HSE06 hybrid DFT predicts that Ag3Ba2NiSi2 (P3m1) has a C33 of 89.46 GPa, a C44 of 11.68 GPa, a ν (Hill average) of 0.319, an aggregate compressional wave velocity VP of 3.647 km s⁻¹, a transverse acoustic velocity vT in polycrystalline form of 1.881 km s⁻¹ and a Debye temperature from elastic wave velocities of 217.0 K.

r2SCAN meta-GGA gives CNTiZr (P4/mmm) (remark: without LO-TO splitting) a highest optical phonon frequency at Γ of 628 cm-1.

HSE12s gives TaSn2S6 (R-3) (+1.5% shear strain between [11-20] and [0001]) a density of states within about 0.2 eV of the Fermi energy of 0.193 states/eV per atom.

r2SCAN meta-GGA gives AlB4CrMn2 (Pmmm) a formation energy from the elements of -0.3 eV/atom.

HSE06 hybrid DFT gives Cd3Mg2Te5 (I-4m2) a volumetric mass density of 4.901 g cm⁻³, an average distance from each atom to its closest neighbor of 2.816 Å, a lattice parameter a of 4.618 Å, a unit cell dimension c of 32.53 Å and an average distance from the Te site to its 4 nearest neighbors of 2.825 Å.

HSE06 hybrid DFT gives LaN2OTa (Fmmm) ((001) in-plane biaxial strain of +0.75%) a mean atomic volume of 13 Å³/atom.

r2SCAN meta-GGA gives Mo5TaTi (Fmm2) a density of states within about 0.2 eV of the Fermi energy of 0.773 states/eV per atom.

PBEsol+DMFT predicts that Co6TaTi (Pmm2) ((001) in-plane biaxial strain of -1%) has a largest screened d-shell local moment in the paramagnetic phase of 0.348 μ_B, a maximum equal-time d-shell moment of 1.616 μ_B and a mass enhancement factor of 1.578.

rev-vdW-DF2 gives Mo2S8TaW (Cm) a mean atomic volume of 18 Å³/atom.

DFT (PBEsol) predicts that Bi2La4LuSb2Zr3 (C2) has a mean atomic volume of 28 Å³/atom.

AM05 gives CuGaHf (P-62m) a density of states within about 0.2 eV of the Fermi energy of 0.292 states/eV per atom.

DFT (PBEsol) gives AuCu6Pd2Pt3 (I4mm) ((100)-plane biaxial strain: +3%, cell clamped out of plane) an energy difference ΔE with respect to the unstrained lattice of 28.25 meV/atom and an average in-plane stress (tensile positive) of 10.72 GPa.

DFT (PBEsol) gives AlMo3PtTiW2 (Pm) a formation energy from the elements of -0.2 eV/atom.

vdW-DF-C09 gives Au5BiCu4 (P3m1) (remark: doubtful: it includes the strain energy of another functional's geometry) a formation energy from the elements of 0.1 eV/atom.

r2SCAN meta-GGA gives Co2CuIn2 (I4/mmm) (-2.4% uniaxial deformation along [100]) a net magnetic moment μ of 0.7 μB per atom.

r2SCAN meta-GGA predicts that GePbTe6 (P4/mmm) ((110) in-plane biaxial strain of +0.8%) has a lattice parameter a of 6.309 Å, a unit cell dimension c of 6.416 Å, a volumetric mass density of 6.799 g cm⁻³, an average distance from each atom to its closest neighbor of 3.154 Å, a shortest center-to-vertex distance in the Te coordination polyhedron of 3.154 Å and a longest Te–neighbour distance in the first coordination sphere of 3.208 Å.

r2SCAN+D3(BJ) gives CdSe2Zn (Amm2) a density of states within about 0.2 eV of the Fermi energy of 0.086 states/eV per atom.

PET-MAD-S 1.6 (machine-learned potential) gives CHf10Si6 (P-31m) a formation energy from the elements of -0.9 eV/atom.

rSCAN predicts that In2Sb4O8BrCl (I4/mmm) has a CBM effective mass of 0.27 m_0.

PET-OMat-S (machine-learned potential) predicts that CdKS4SnTl (I222) has a formation energy from the elements of -0.7 eV/atom.

PBEsol+D3 predicts that NaInO2 (R-3m) (-0.8% uniaxial strain along [1-100]) has a theoretical band-gap energy of 2.0 eV. In the lab, unstrained NaInO2 (rhombohedral delafossite, R-3m) shows a band gap of 3.9 eV (powder, diffuse reflectance spectroscopy).

r2SCAN meta-GGA gives Hg4SeTe4Zn (Cm) (lattice parameters set to Cd4ZnSeTe4 values) a Hill shear modulus of 15.35 GPa, a VRH-averaged elastic modulus E of 41.35 GPa, a ν (Hill average) of 0.347, an aggregate compressional wave velocity VP of 2.961 km s⁻¹, a transverse acoustic velocity vT in polycrystalline form of 1.435 km s⁻¹ and a Debye temperature from elastic wave velocities of 150.5 K.

MS0 predicts that Al2CrMnPt4 (P4mm) (remark: doubtful: it includes the strain energy of another functional's geometry) has a formation energy from the elements of -0.8 eV/atom.

r2SCAN+rVV10 predicts that Pb2Sc2S3Po2 (P-3m1) (remark: without LO-TO splitting) has a highest optical phonon frequency at Γ of 302 cm-1.